Al1 In1 O3 [R32], R32 chemical order, 75% hetero-pairs by DFT-PBE → average volume per atom 10.9 Å³ per atom
Mo1 Se8 Ti1 Zr2 [P2/m], uniaxial strain ε = -3% along [010] by PBE+D3(BJ) (remark: doubtful: the average over energy may be far from the value at the Fermi level itself, and can even change the other way) → DOS within ~0.4 eV of EF 0.462 states/eV per atom
Ag1 Al1 Li5 Sn1 [R3m], uniaxial strain ε = -1.6% along [0001] by DFT-PBEsol → theoretical band gap 0.00 eV
AsTe [Fm-3m], +1.6% uniaxial strain along [111] by DFT-PBEsol → average volume per atom 25.0 Å³ per atom
Ga2ScB3P6 [P3m1] by DFT-PBE (remark: doubtful) → DOS within ~0.4 eV of EF 0.220 states/eV per atom
hcp Ru [P63/mmc] by revPBE (remark: without LO-TO splitting) → top zone-centre optical mode 246 cm⁻¹
Ge3Si3N8 [P-6] by HSE06@PBE → theoretical band gap 4.48 eV
NiCu3Al3 [Cm], -2.25% uniaxial strain along [010] by DFT-PBEsol → DOS within ~0.2 eV of EF 0.248 states/eV per atom, strain energy -0.007 meV per atom, σ_uniaxial (tensile > 0) -0.171 GPa
In4 S1 Sb2 Te8 [C2/m] by rVV10 → enthalpy of formation -0.23 eV atom⁻¹
Sc2TiSiO7 [Cm], +1% uniaxial strain along [100], other dimensions held by DFT-PBEsol → strain energy 0.908 meV per atom, σ_uniaxial (tensile > 0) 2.800 GPa
Ga2 In1 Sb3 [Imm2] by PET-OMat-S (machine-learned potential) → GH 23.51 GPa, Hill-averaged Young's modulus 59.31 GPa, polycrystalline Poisson's ratio ν (Hill average) 0.261, estimated Vickers hardness (empirical correlation) 3.550 GPa, longitudinal wave velocity of the polycrystalline aggregate 3.689 km/s, shear sound speed (polycrystalline) 2.097 km/s
Cr2 O5 Sr1 [C2/m] by PBE+U → maximum atom-resolved spin moment 2.910 Bohr magnetons
LiCH3S3 [Pna21] by MACE-MPA-0+D3(BJ) (machine-learned potential) (remark: without LO-TO splitting) → top zone-centre optical mode 2924 cm⁻¹
Al1 Ir1 Mn1 Ta1 [F-43m] by SevenNet-0 (machine-learned potential) → enthalpy of formation -0.64 eV atom⁻¹
InAs (indium monoarsenide), strained +2.25% in shear between [001] and [110] by DFT-PBEsol → average nearest-neighbour interatomic distance 2.630 angstrom, minimum distance from In to its nearest neighbors 2.630 angstrom, maximum first-shell In–neighbour separation r_max 2.647 angstrom
C1 Nb1 Si1 V1 [R3m], -1.5% biaxial strain parallel to (0001) by DFT (LDA) → DOS within ~0.2 eV of EF 0.937 states/eV per atom, mean Fermi velocity ⟨vF⟩ 3.308 10⁵ m/s
O6 Pb2 Sn1 Ti1 [P4mm] by DFT-PBEsol → density 8.627 g/cc, average nearest-neighbour interatomic distance 2.079 angstrom, cell length a 3.993 angstrom, c 8.175 angstrom, mean Sn-site bond distance (CN = 5) 2.023 angstrom
Mo1 Se4 W1 [P-6m2] by PBE+D3(BJ) → average volume per atom 19.8 Å³ per atom
C1 Ge7 Pb2 Si6 [P3m1], at 1.5 gigapascals by vdW-DF-cx → DOS within ~0.4 eV of EF 0.207 states/eV per atom
Mo5B2Si (T2) by DFT-PBEsol → DOS within ~0.4 eV of EF 0.612 states/eV per atom
Al6 As5 Sb1 [P3m1], +1% biaxial strain parallel to (0001) by PET-MAD-S 1.6 (machine-learned potential) → average volume per atom 24.3 Å³ per atom
Cd1 Cl1 Cs1 I2 [Pmmm], -1% biaxial strain parallel to (010) by PET-MAD-S 1.6 (machine-learned potential) → average volume per atom 36.8 Å³ per atom
delta-tungsten mononitride, uniaxial strain ∥ [1-100]: +3.6%, transverse dimensions constant by DFT-PBE → theoretical band gap 0.00 eV
C6 Si5 Sn1 [P3m1] by GFN1-xTB (tight binding) → mh* (harmonic average over directions) 1.193 m0, GH 123.8 GPa, Hill-averaged Young's modulus 308.1 GPa, stiffness matrix element C11 396.1 GPa, stiffness matrix element C12 127.3 GPa
stishovite (silicon(IV) oxide) by PBE0@PBE → theoretical band gap 7.90 eV; vs experiment: optical gap = 8.75 eV (single crystal, 290 K, optical absorption threshold)
Sb2 Se1 Te2, free-standing 2D crystal, in-plane εxx = εyy = +1% by HSE06@PBE → theoretical band gap 1.23 eV
BaPbZr2O6 [Cm] by DFT-PBE → theoretical minimum direct band gap 3.789 eV
Bi1 K2 Nb1 O6 [P4/mmm] by DFT (LDA) (remark: doubtful: it includes the strain energy of another functional's geometry) → enthalpy of formation -2.14 eV atom⁻¹
Al1 Ga4 In1 N6 [Cm] by MACE-MPA-0 (machine-learned potential) → GH 93.74 GPa, Hill-averaged Young's modulus 234.1 GPa, polycrystalline Poisson's ratio ν (Hill average) 0.248, estimated Vickers hardness (empirical correlation) 14.15 GPa, longitudinal wave velocity of the polycrystalline aggregate 6.977 km/s, shear sound speed (polycrystalline) 4.036 km/s
Sr2AlSbO6 [Fm-3m] by WC → theoretical band gap 2.28 eV
D022 Mn3Ga [I4/mmm] by PET-OMat-S (machine-learned potential) → average volume per atom 12.4 Å³ per atom
cubic perovskite lanthanum titanium trioxide by optB88-vdW → theoretical band gap 0.00 eV; vs experiment: LaTiO3 (Pnma): band gap = 0.2 eV (300 K, optical conductivity)